First-principles data

At the PET-OMat-S+D3(BJ) (machine-learned potential) level, AgSnSb (F-43m) shows an atomic volume of 26 Å³/atom.
When unstrained ZnS (P63mc) is measured, the volume is 19.81 Å³/atom (diffraction). At the optB88-vdW level, wurtzite ZnS (P6_3mc) (uniaxial [11-20] strain of -1.6%) shows an atomic volume of 20 Å³/atom.
In the lab, unstrained SiO2 (P3221) shows a volume of 12.55 Å³/atom (diffraction). At the r2SCAN level, beta-cristobalite SiO2 (I-42d) (+4.5% biaxial strain in the (100) plane) shows an atomic volume of 17 Å³/atom.
According to PBEsol, F1 K3 O4 (I4/mmm) has an atomic volume of 17 Å³/atom.
At the optB88-vdW level, YRh3Al2 (P6/mmm) shows an atomic volume of 17 Å³/atom.
At the LDA level, Hf2 N2 O1 (I4/mmm) shows an atomic volume of 17 Å³/atom.
At the PET-OMAD-S (machine-learned potential) level, Hg1 Mg2 Te5 Zn2 (R3m) (at 2 GPa) shows an atomic volume of 30 Å³/atom.
At the rVV10 level, N2 O2 S3 (C2/c) (at 8 GPa) shows an atomic volume of 13 Å³/atom.
At the r2SCAN+rVV10 level, Cl8 Ge2 Ti1 (C2/m) shows an atomic volume of 26 Å³/atom.
At the PBEsol level, Br3 Fr2 I2 Li3 (C2/m) shows an atomic volume of 34 Å³/atom.
At the PET-MAD-S 1.6 (machine-learned potential) level, At2 Cs1 Fr1 (P4/mmm) (biaxially strained by -1.6% in the (001) plane) shows an atomic volume of 57 Å³/atom.
At the PBEsol level, TaMoIr2 (Pmmm) shows an atomic volume of 15 Å³/atom.
According to PET-MAD-S 1.6 (machine-learned potential), Cl2 I2 Li3 Na1 (C2) has an atomic volume of 28 Å³/atom.
Measurements on NiSe2 (Pa-3) find a volume of 17.65 Å³/atom (diffraction). At the r2SCAN level, marcasite-type NiSe2 (Pnnm) shows an atomic volume of 18 Å³/atom.
According to LDA, Hg2 Mg1 S1 Te2 (P3m1) has an atomic volume of 29 Å³/atom.
At the PET-OMat-S (machine-learned potential) level, Ba2 Hf1 O6 Pt1 (Fm-3m) shows an atomic volume of 14 Å³/atom.